DFT results

crystal; space group; case; measured; theory; remark; result
AgAuAs₂O₆; C2/c; -; -; DFT (PBE); doubtful: the cell and its end members may not have kept one structure; alloy formation enthalpy from the C2/c parent compounds AgAsO₃ and AuAsO₃ -7.698 meV per atom
MgCdTe2; R3m; (11-20) surface, 9.2 Å film; -; CHGNet 0.3.0 (machine-learned potential); -; surface energy 0.14 J m⁻²
(101̄0) hcp Ni surface; -; 8.5 Å thick film; Ni (Fm-3m): mean surface energy = 1.82 J/m²; DFT (PBEsol); -; surface energy 2.33 J m⁻²
Ga5PAs4; Cm; In substituting for Ga (site 3 of 5), 1 in 15; -; DFT-LDA; doubtful: it includes the strain energy of another functional's geometry; ΔE_sub 0.37 eV
ordered ZrSe₀.₅Te₁.₅; P3m1; Cuᵢ×, calculated in a cell of 24 atoms; -; PBE+D3(BJ); -; maximum host-atom displacement 0.078 Å
TaNb2Co8Al; Cm; -; -; MACE-MPA-0 (machine-learned potential); -; "polycrystalline transverse sound velocity 2.949 km/s; θ_D from elastic constants 425.4 K"
CsCl-type LiHg; Pm-3m; neutral Li-on-Hg antisite, 32-atom cell, Hg-rich; -; SevenNet-l3i5 (machine-learned potential); -; formation energy E_f 0.95 eV
ordered SrZr₀.₅Ti₀.₅O₃; P4/mmm; -; -; MACE-MPA-0 (machine-learned potential); -; volume per atom 13.5 Å³ per atom
(112̄0) AgCuAl₃ surface; P3m1; 4.2 Å thick film; -; PBE+D3(BJ); doubtful; N(E) within ~0.2 eV of E_F 0.343 states/eV per atom
Sb₂Se₂Te; R3̄m; freestanding sheet, 3L; -; PBE+D4; -; EA 4.67 eV
BiInSe₃; C2/m; freestanding sheet, 2L; BiInSe3 (alloy, R-3m): band gap = 0.85 eV (film, optical); HSE06@PBE; -; calculated bandgap 0.90 eV
(100) TaW₂Mo₂ surface; C2/m; 19.4 Å thick film; -; EAM (force field); -; surface energy 2.92 J m⁻²